DFT results

Task: estimate the PBEsol result for thortveitite-type cadmium pyroarsenate (110) (film thickness 5.5 Å).
Answer: mean nearest-neighbour (NN) spacing 1.807 Å, film thickness (nucleus to nucleus) 4.473 Å and shortest interatomic contact 1.703 Å

Task: estimate the r2SCAN result for neutral V(S) (site 3 of 3) in trigonal NbWS3Se [P3m1, #156] (24 atoms per supercell).
Answer: density of states within about 0.4 eV of the Fermi energy 0.263 states/eV per atom

Task: estimate the PBE+D3(BJ) result for monoclinic ordered Mg0.5Zn0.5SiN2 [Pc, #7] (remark: doubtful: it includes the strain energy of another functional's geometry).
Answer: enthalpy of formation -1.04 eV atom⁻¹

Task: estimate the PBEsol result for fcc cobalt (111) (film thickness 10.0 Å).
Answer: total magnetic moment per atom 1.66 μB per atom

Q: What does LDA give for the (100) surface of TaNbN2 [Imm2] (7.3 Å film)?
A: The vacuum work function is 4.47 eV.

Task: estimate the PBEsol result for alpha-copper indium diselenide (110) (film thickness 8.2 Å).
Answer: ionization potential 5.06 eV
In the lab, CuInSe2 (I-42d) shows an ionisation energy of 5.65 eV (single crystal, (011) face, photoelectron spectroscopy).

Q: What does HSE06@PBE give for rutile germanium dioxide (001) (film thickness 7.2 Å)?
A: The electron affinity is 6.13 eV.

Task: estimate the r²SCAN+rVV10 result for tetragonal thorium diantimonide (100) [P4/nmm, #129] (film thickness 4.4 Å).
Answer: density of states within about 0.2 eV of the Fermi energy 0.432 states/eV per atom

Task: estimate the r2SCAN result for neutral V(C) in rhombohedral calcium cyanamide [R-3m, #166] (52 atoms per supercell).
Answer: cell spin magnetic moment 2 Bohr magnetons and maximum spin magnetic moment on a single atom 0.355 Bohr magnetons

Task: estimate the PBEsol result for rock-salt SiC [Fm-3m] (remark: doubtful).
Answer: density of states within about 0.4 eV of the Fermi energy 0.119 states/eV per atom

Task: estimate the PBE result for Ga5AlP3As3 [Pm].
Answer: mh* (harmonic average over directions) 0.177 m_e

Q: What does PBEsol give for monoclinic intermetallic MnFe2Ni3 [P2/m, #10]?
A: The enthalpy of formation is -0.01 eV atom⁻¹.

Task: estimate the PET-MAD-S 1.6 (machine-learned potential) result for rock-salt vanadium carbide.
Answer: volume 8.9 A^3/atom
As measured, VC (Fm-3m) has a volume of 9.14 Å³/atom (diffraction).

Task: estimate the PBE result for orthorhombic yttrium scandium indium nitride YSc3InN5 (010) [Imm2, #44] (film thickness 4.6 Å).
Answer: ionization potential 3.68 eV

Q: What does PBEsol give for Zn(Ga) (site 2 of 3) in monoclinic ordered Ga1.5Al0.5O3 [Cm, #8] (16.7% Zn doping)?
A: The cell spin magnetic moment is 1 Bohr magnetons and the maximum spin magnetic moment on a single atom is 0.134 Bohr magnetons.

Q: What does PBEsol give for the (110) surface of Sc2GaAlN4 [P4/mmm] (8.7 Å film)?
A: The surface energy per unit area is 1.08 J m⁻².

Task: estimate the LDA result for the (100) facet of titanium dioxide(B) [C2/m, #12] (film thickness 17.6 Å).
Answer: electron affinity 5.19 eV
Measurements on TiO2 (rutile, P42/mnm) find an electron affinity of 4 eV (single crystal, vacuum-reduced n-type, derived using Au work function 4.9 eV, Au Schottky barrier height).

Task: estimate the r2SCAN result for orthorhombic HfTa3Se7O [Pmm2, #25].
Answer: density of states within about 0.4 eV of the Fermi energy 0.394 states/eV per atom

Task: estimate the LDA result for a neutral Si vacancy (site 1 of 4) in Ti3IrSi4 [Pmc21] (32-atom cell).
Answer: density of states within about 0.4 eV of the Fermi energy 0.601 states/eV per atom

Task: estimate the r2SCAN result for trigonal ordered Sc0.25Al0.75N (11-20) [P3m1, #156] (film thickness 4.8 Å).
Answer: surface energy per unit area 2.05 J m⁻²

Task: estimate the r2SCAN result for a (110) film of HgTe (about 7 Å thick).
Answer: ionization potential 5.16 eV

Q: What does r2SCAN give for Ta(Hf) in orthorhombic ordered Hf0.5Ti0.5O2 [P21212, #18] (substitution level 1/4)?
A: The cell length a is 4.697 Å, the lattice parameter b is 5.087 Å, the cell parameter along the c axis is 5.624 Å, the mean dopant–neighbour distance over the 6 closest atoms is 1.993 Å and the lattice volume change on a per-atom basis is 0.085 %.

Task: estimate the PBEsol result for monoclinic titanium molybdenum silicide TiMoSi2 (010) [P21/m, #11] (film thickness 9.9 Å).
Answer: surface energy per unit area 2.26 J m⁻²

Task: estimate the PBE result for neutral As(P) in orthorhombic ordered AlP0.5As0.5 [Pmn21, #31] (32-atom cell, μi = μi(pure element)) (remark: doubtful: it includes the strain energy of another functional's geometry).
Answer: energy of formation 0.44 eV

Task: estimate the r2SCAN result for monoclinic GeSi3C3Sn [Pm, #6].
Answer: volume 14.0 A^3/atom

Q: What does PBE give for In(Sn) in tetragonal ordered Sn0.25Si0.75 [P-4m2, #115] (substitution level 1/8) (remark: doubtful)?
A: The substitution energy is 0.52 eV.

Q: What does MACE-MPA-0 (machine-learned potential) give for TiZrSnSiO8 [P-1]?
A: The bulk modulus is 209 GPa.

Task: estimate the PBEsol result for neutral V(Cl) (5-fold site) in orthorhombic sodium manganese chloride Na2MnCl4 [Pbam, #55] (28 atoms per supercell).
Answer: theoretical largest gap near EF 1.654 eV and theoretical energy of the lowest unoccupied state relative to the highest occupied state 0.000 eV

Task: estimate the MACE-MPA-0+D3(BJ) (machine-learned potential) result for fergusonite lanthanum niobate (010) (film thickness 5.7 Å).
Answer: surface energy per unit area 1.12 J m⁻²

Task: estimate the LDA result for N substituting for C (site 4 of 4) in NbSi3C4 [P3m1] (25% N).
Answer: density of states within about 0.4 eV of the Fermi energy 0.223 states/eV per atom

Q: What does PET-OMat-S (machine-learned potential) give for In4NPAs2 [Cm]?
A: The shear modulus (VRH average) is 29.04 GPa, the Young's modulus E in the Hill approximation is 75.02 GPa, the Poisson's ratio (Voigt–Reuss–Hill average) is 0.292, the HV (empirical estimate) is 4.385 GPa, the longitudinal acoustic velocity (polycrystalline average) is 4.255 km s⁻¹ and the aggregate shear-wave velocity VS is 2.307 km s⁻¹.

Task: estimate the PET-MAD-S 1.6+D3(BJ) (machine-learned potential) result for monoclinic In2Al2N3As [Cm, #8].
Answer: volume 15.2 A^3/atom